Y3Al5O12 [Pm]
functional: DFT (r2SCAN)
average volume per atom: 10.0 A^3/atom
expt.: Y3Al5O12 (Ia-3d): volume 10.80 Å³/atom (293 K, diffraction)